Within PBEsol, Y2TaNbO8 (C2) is found to have a volume of 12.1 Å³/atom.

ZnAl2 (P-3m1) (-2% biaxial strain in the (0001) plane) was studied in PBE (remark: doubtful: the k-mesh, or the interpolation on it, may be too coarse), where its volume equals 15.6 Å³/atom.

Within PBEsol, monoclinic GaInAs2 (Cm) (Cm-ordered, unlike-pair fraction 39%) is found to have a volume of 25.4 Å³/atom.

ScInN2 (R-3m) was studied in PBE, where its volume equals 12.4 Å³/atom.

trigonal PtK2C2 (P-3m1) was studied in PET-OMAD-S (machine-learned potential), where its volume equals 23.3 Å³/atom.

orthorhombic MnBaSe2O7 (Ama2) was studied in PBE+U, where its volume equals 14.4 Å³/atom.

Within PBEsol, MgS (P63mc) is found to have a volume of 22.6 Å³/atom. Experiment gives MgS (Fm-3m) a volume of 17.61 Å³/atom (diffraction).

B3 titanium monocarbide was studied in MACE-MPA-0 (machine-learned potential), where its volume equals 13.1 Å³/atom. In the lab, TiC (Fm-3m) shows a volume of 10.13 Å³/atom (diffraction).

GeSn2N4 (I-42d) (at 8 GPa) was studied in PET-OMat-S (machine-learned potential), where its volume equals 12.4 Å³/atom.

tellurium-I ((0001) in-plane biaxial strain of -2.25%) was studied in r2SCAN+rVV10, where its volume equals 33.3 Å³/atom. In the lab, unstrained Te (P3121) shows a volume of 33.94 Å³/atom (diffraction).

trigonal In3Ni2 (P-3m1) was studied in PBEsol, where its volume equals 17.3 Å³/atom. Experiment gives it a volume of 17.65 Å³/atom (diffraction).

Within PBE, rhombohedral Ta2LiNaO6 (R32) (uniaxial [1-100] strain of +3%) is found to have a volume of 11.8 Å³/atom.

Within PBE+U, modified pyrochlore CrNiRbF6 (Imma) is found to have a volume of 15.6 Å³/atom.

monoclinic TiZrHfSiO8 (P2) ((100) in-plane biaxial strain of -1%) was studied in MACE-MPA-0+D3(BJ) (machine-learned potential), where its volume equals 12.0 Å³/atom.

hexagonal VMoSe4 (P-6m2) ((0001) in-plane biaxial strain of -0.75%) was studied in rev-vdW-DF2, where its volume equals 20.0 Å³/atom.

orthorhombic AlGaAsP (I212121) was studied in PBEsol, where its volume equals 21.5 Å³/atom.